AM05 run on tetragonal CrNbO4(100) surface in I-4m2, thickness t = 7.7 Å finished: ionization energy = 4.78 eV
PBE run on tetragonal Ca2CuO2Cl2(100) surface in I4/mmm, thickness t = 7.7 Å finished: work function Φ = 5.03 eV
WC run on dhcp Al(0001) surface, thickness t = 7.0 Å finished: calculated Eg = 0.00 eV; vs observed: bulk Al (phase not stated): band gap 0 eV (a metal, no gap)
PBEsol run on ZnCdGeSiO6 in R3, Cu substituting for Cd, 1 in 4 finished: substitution energy = 1.80 eV
PBE+D3(BJ) run on monoclinic BiSb3Te6 in Cm, neutral vacancy on the Te sublattice (site 4 of 6), 30 atoms per supercell, pure elements as reference finished: E_f = 1.59 eV
r2SCAN run on akdalaite (HAl5O8), Si-for-Al substitution (site 1 of 3), 1 out of 10 finished: total magnetization of the cell = 1 μ_B
PBE run on rhombohedral ScGeSbTe4 in R3m, Sn-for-Sb substitution, 1 out of 4 finished: mean density of states in a window of roughly ±0.4 eV centred on EF = 0.131 states/eV per atom
PBE+D3(BJ) run on SnGeS2Se2 in P2/m finished: minimum optical phonon frequency ω_min at the Γ point (imaginary modes negative) = 75.52 cm⁻¹
r2SCAN run on orthorhombic LaSO(110) surface in Cmce, thickness t = 10.7 Å finished: ionization energy = 3.82 eV
r2SCAN+D3(BJ) run on monoclinic Ta2PdSe6 in C2/m, 2D sheet, 1 ML finished: mean density of states in a window of roughly ±0.2 eV centred on EF = 0.126 states/eV per atom
PW91 run on orthorhombic LiAlBr4(100) surface in Cmmm, thickness t = 16.8 Å finished: ionization energy = 6.18 eV
PBEsol run on R8 Si in R-3, substitutional As dopant (site 2 of 2), with 12.5% arsenic finished: cell parameter a = 9.498 Å, cell parameter along the c axis = 5.610 Å, mean dopant–neighbour distance over the 4 closest atoms = 2.456 Å, ΔV_atom/V_atom = 2.515 %
HSE03 run on alpha-PtO2 in P-3m1, sheet, 4 layers finished: calculated Eg = 2.74 eV; vs observed: PtO2 (P-3m1): band gap 1.3 eV (film, optical)
PBEsol run on hexagonal Ge3C(10-10) surface in P63mc, thickness t = 9.3 Å finished: work function Φ = 4.77 eV
PBE+D3 run on monoclinic GeSi2N4 in P21/m, S-for-N substitution (site 2 of 4), 1 out of 16 finished: calculated maximum bandgap in the neighbourhood of the Fermi energy = 2.951 eV, calculated E_LUMO − E_HOMO = 0.000 eV
PBE run on GaAl2PAs2 in Imm2, (010) surface, 18.0 Å film finished: average distance from each atom to its closest neighbor = 2.413 Å, film thickness measured between the outermost atomic centers = 16.50 Å, shortest interatomic distance = 2.353 Å
rev-vdW-DF2 run on LiAg2Cd, (110)-cut slab, ~9 Å thick finished: work function Φ = 3.94 eV
r2SCAN run on rhombohedral NaYS2 in R-3m finished: static εr = 12.2
r2SCAN run on YSc4N5 in I4/mmm, Hf substituting for Y, 1 in 5 finished: mean density of states in a window of roughly ±0.4 eV centred on EF = 0.072 states/eV per atom
PBEsol run on GeSiO4 in Cc, (010) surface, 13.3 Å film (remark: doubtful: it includes the strain energy of another functional's geometry) finished: surface energy = 1.12 J m⁻²
PBE run on Cd3SSeTe in P3m1, neutral Cd vacancy (next to 1 S and 3 Te), 24-atom cell, from the pure elements finished: E_f = 2.29 eV
PBE+D3(BJ) run on hexagonal TaMoSe4 in P-6m2, I-for-Se substitution (next to 3 Mo), 1 out of 16 finished: cell parameter a = 3.364 Å, cell parameter along the c axis = 12.63 Å, mean dopant–neighbour distance over the 3 closest atoms = 2.737 Å, ΔV_atom/V_atom = 0.455 %
PBE run on monoclinic InGaS3(010) surface in Cc, thickness t = 13.3 Å finished: ionization energy = 5.95 eV
PBE+D3(BJ) run on 1T-TiSe2, 2D sheet, number of layers: 3 finished: cleavage energy Ecl = 0.61 J m⁻²